Simulation summary

| Compound | Symmetry | System | Method | Remark | Magnetic moment per atom [μB per atom] | lab value |
|---|---|---|---|---|---|---|
| TiMnLaGe2 | I-4m2 | - | DFT (PBEsol) | - | 0.32 | - |
| manganese tetraboride | Immm | - | revTPSS | - | 0.11 | - |
| PbCoIrMn | F-43m | - | MS0 | - | 1.31 | - |
| Ni3PtFe3Mn | Imm2 | under biaxial strain of +1% in the (001) plane, other dimensions fixed | r2SCAN meta-GGA | - | 1.92 | - |
| Ti3CrCN | Amm2 | spins up-up-down | DFT-LDA | - | 0.01 | - |
| U2KSe6 | Immm | - | r2SCAN meta-GGA | - | 0.47 | - |
| CuPtCo3 | R3m | - | DFT (PBEsol) | - | 1.06 | - |
| TiCo7 | P-6m2 | -0.75% biaxial strain in the (0001) plane | DFT (PBEsol) | doubtful | 1.01 | - |
| Sn3Np | P4/mmm | under biaxial strain of +1% in the (100) plane | DFT-LDA | - | 0.00 | - |
| VRhAu | I4mm | on the lattice of NbRhAu | vdW-DF-cx | - | 0.10 | - |
| MnBSbO | Pmc21 | in the MnBAsO lattice | HSE06 hybrid DFT | - | 0.00 | - |
| MgCu2Zn3O6 | P31m | - | DFT-LDA | - | 0.16 | - |
| MnHgSeTe | P3m1 | in the HgZnSeTe lattice | SOGGA | - | 1.23 | - |
| MnRuIrMgC | Pmmm | - | HSE06 hybrid DFT | not the ground state | 0.83 | - |
| U2Ni3Al | P63/mmc | - | PBEsol+SOC | doubtful | 0.20 | - |
| Rb3CrTe4 | I-43m | -1% biaxial strain in the (001) plane | r2SCAN meta-GGA | - | 0.12 | - |
| KV2Br6 | P-31m | spins alternating (11-20) planes | r2SCAN meta-GGA | - | 0.00 | - |
| Rb2FeO4 | Cmcm | - | DFT (PBEsol) | - | 0.29 | - |
| Fe6CoRh | P-4m2 | - | DFT (PBEsol) | doubtful | 2.18 | - |
| PdPtFe6 | Cm | - | r2SCAN meta-GGA | - | 2.31 | - |
| V4S2Te3Se3 | Pm | - | HISS | - | 0.44 | - |
| V3Se4Te2 | P-6m2 | - | HSEsol | - | 0.36 | - |
| Ni7Fe6Pt | P4/mmm | - | BEEF-vdW | - | 1.47 | - |
| V3S2Te4 | P3m1 | - | HSE06 hybrid DFT | - | 0.37 | - |
| Co2O | P-31m | - | DFT (PBEsol) | - | 1.39 | - |
| Ni3Pd | I4/mmm | - | r²SCAN+rVV10 | - | 0.67 | Ni0.75Pd0.25 (alloy, Fm-3m): saturation moment per atom 0.59 μB |
| Cu3CaO4 | Cmmm | -1% uniaxial deformation along [010] | WC | - | 0.00 | - |
| C4H12Br4FeP | F-43m | at 1 GPa | HSE06+D3 | - | 0.23 | - |
| V2Cr2Al5 | Immm | +2% biaxial strain in the (001) plane | DFT (PBEsol) | - | 0.21 | - |
| Eu2O2Se | P-3m1 | - | PBEsol+SOC | - | 2.39 | - |
| Ni3MnSc2 | Cmmm | - | DFT (PBEsol) | - | 0.66 | - |
| Co2KS2 | I4/mmm | - | r²SCAN+rVV10 | - | 1.00 | - |